Calculated properties

Crystal, Space group, Case, Functional, Result, experiment
Ga2CS, "P3m1, trigonal", "+3% biaxial strain in (0001), no Poisson relaxation", PBE, softest optical mode frequency at q = 0 (negative if unstable) 99.50 cm⁻¹, -
2H-SiC, P63mc, started as wurtzite, GW (G0W0 from PBE), theoretical band-gap energy 3.14 eV, "band gap = 3.33 eV (2H, indirect, exciton gap)"
PbNbCSn, "P3m1, trigonal", -, PBE, cell volume per atom 22.2 A^3/atom, -
rhombohedral aluminum carbide, "R-3m, rhombohedral", uniaxial strain ε = +3% along [0001], GW (G0W0 from PBE), theoretical smallest valence-to-conduction band gap at the same k-point 2.784 eV, -
HfTi3O8, Cm, -1.2% biaxial strain in the (001) plane, PET-MAD-S 1.6+D3(BJ) (machine-learned potential), strain energy 3.885 meV atom⁻¹; average of the two in-plane principal stresses (tension taken as positive) -4.195 GPa, -
RuMo2Si6, P-3m1, -, r2SCAN, cell volume per atom 15.3 A^3/atom, -
Al2TlKCl8, "Cmmm, orthorhombic", -, PBEsol, formation energy per atom -1.48 eV atom⁻¹, -
AlGaInAs3, "P3m1, trigonal", "(0001) biaxial strain, ε = -1.5%", PBE, cell parameter a 4.092 angstrom; lattice parameter c 20.70 angstrom; calculated density 4.828 g/cc; mean nearest-neighbour (NN) spacing 2.510 angstrom; minimum distance from As to its nearest neighbors 2.492 angstrom; first-shell As bond distance (max.) 2.666 angstrom, -
Zn2SnMgO4, "Pm, monoclinic", -, PBEsol, mean distance between the tin site and the 4 closest atoms 2.198 angstrom, -
La5Sb3, "P6_3/mcm, hexagonal", -, SevenNet-l3i5 (machine-learned potential), cell volume per atom 33.2 A^3/atom, -
NiCoRu2Si8, "R3m, rhombohedral", -, r2SCAN, mean density of states in a window of roughly ±0.4 eV centred on EF 0.334 states/eV per atom, -
1T-HfSe2, P-3m1, -, optB88-vdW, C33 36.55 GPa; C44 9.63 GPa, -
WSeS (tungsten sulfoselenide), "Cm, monoclinic", "(001) biaxial strain, ε = -2%", PET-OMAD-S+D3(BJ) (machine-learned potential), strain energy 13.54 meV atom⁻¹; average of the two in-plane principal stresses (tension taken as positive) -6.224 GPa, -
AgAu, "R-3m, rhombohedral", -, WC, theoretical band-gap energy 0.00 eV, -
Li2MnP2O8, C2/c, -, PBE+U, cell volume per atom 11.7 A^3/atom, -
ordered W0.5Mo0.5SSe, "P-3m1, trigonal", uniaxial strain ε = +1% along [1-100], PBEsol, theoretical band-gap energy 0.46 eV, "W0.5Mo0.5SSe (alloy, P63/mmc): optical gap = 1.74 eV (nanostructure, UV-Vis absorbance)"
NiPtSi, "P3m1, trigonal", -, LDA, mean density of states in a window of roughly ±0.2 eV centred on EF 0.391 states/eV per atom, -
ordered Si2.5Ge0.5N4, "Pm, monoclinic", -, PBEsol, formation energy per atom -1.08 eV atom⁻¹, -
HfSi2O6, "C2, monoclinic", -, PBE, hole effective mass mh* harmonically averaged over directions 3.745 mₑ, -
CdPbGeS4, "I-4, tetragonal", -, PET-MAD-S 1.6 (machine-learned potential), formation energy per atom -0.57 eV atom⁻¹, -
FeCo, "Cmmm, orthorhombic", -, PBE, formation energy per atom 0.02 eV atom⁻¹, -
ordered Sn0.2Si0.3Ge0.5, "Imm2, orthorhombic", -, PBE, cell parameter a 4.124 angstrom; unit-cell edge length b 20.68 angstrom; lattice parameter c 5.819 angstrom; calculated density 4.582 g/cc; mean nearest-neighbour (NN) spacing 2.466 angstrom; minimum distance from Ge to its nearest neighbors 2.414 angstrom, -
TiSiC2, "P3m1, trigonal", under an applied pressure of 12 GPa, PBE, theoretical band-gap energy 1.17 eV, -
SnGeSeTe, R3m, -0.5% biaxial strain in the (11-20) plane, LDA, hole effective mass mh* harmonically averaged over directions 0.174 mₑ, -